MS2 predicts that Na₂CrO₄ in R3̄, No. 148 has a theoretical bandgap of 3.16 eV.
DFT (r2SCAN) gives V₂C in I4/mcm, No. 140 (on the lattice of V2B) a mean nearest-neighbor separation of 2.238 Å and an average nearest-neighbor distance at the 10-coordinate C site of 2.245 Å.
hybrid DFT (HSE06) predicts that K₂AsGeH in P2₁/m, No. 11 has a theoretical bandgap of 0.99 eV.
MACE-MPA-0 (machine-learned potential) predicts that SbTiO₃ in R3m, No. 160 has a Voigt–Reuss–Hill shear modulus of 34.60 GPa, a Young's modulus E in the Hill approximation of 92.58 GPa, a C11 of 163.3 GPa, a C12 of 92.96 GPa, a C13 of 57.26 GPa and a C33 of 130.9 GPa.
CAM-B3LYP gives Te₂O₂SeS in Pm, No. 6 a theoretical lowest direct bandgap of 5.112 eV and a 50th-percentile optical transition energy of 7.899 eV.
MN12-SX gives KTlAu₂I₄ in I222, No. 23 (-3.6% biaxial strain in the (010) plane, other dimensions held) a theoretical lowest direct bandgap of 3.359 eV.
MACE-MPA-0 (machine-learned potential) gives ZrTaW₂C₄ in C2/m, No. 12 a frequency of the lowest Γ-point optical mode (negative values denote imaginary frequencies) of 57.52 cm^-1.
EAM (force field) predicts that ZrAu₃ in Pmmn, No. 59 (-1.5% biaxial strain in the (010) plane) (remark: doubtful: it relaxed to a cell whose proportions differ from the given one's by over 8%) has a volume of 19.1 Å³/atom.
DFT (r2SCAN) predicts that BaYPdNiO₅ in P4mm, No. 99 (on the lattice of BaYCuNiO5) has a density of states within about 0.2 eV of the Fermi energy of 0.261 states/eV per atom.
DFT (PBEsol) predicts that CdGa₄P₄S in R3m, No. 160 (+0.75% biaxial strain in the (10-10) plane) has a volume of 21.1 Å³/atom.
WC predicts that Hf2Rh6C in Fm-3m has a density of states within about 0.2 eV of the Fermi energy of 0.650 states/eV per atom.
DFT (r2SCAN) predicts that ZrTa₂W₈ in C2/m, No. 12 has an enthalpy of formation of -0.01 eV/atom.
DFT (PBEsol) gives geikielite (MgTiO₃) in R3̄, No. 148 (-4.5% uniaxial strain along [0001]) a volume of 9.9 Å³/atom. Experiment gives unstrained MgTiO3 (R-3) a volume of 10.25 Å³/atom (diffraction).
DFT (r2SCAN) gives Ti5Nb in Amm2 (-3% uniaxial strain along [001]) a theoretical bandgap of 0.00 eV.
EAM (force field) predicts that Cu7Pd2 in P-31m has a Voigt–Reuss–Hill shear modulus of 29.85 GPa, a Young's modulus E in the Hill approximation of 83.08 GPa, a C11 of 186.9 GPa, a C12 of 106.3 GPa, a C13 of 90.13 GPa and a C33 of 206.1 GPa.
r²SCANh predicts that Li₂Al₂SiS₆ in Cc, No. 9 has a theoretical lowest direct bandgap of 4.085 eV.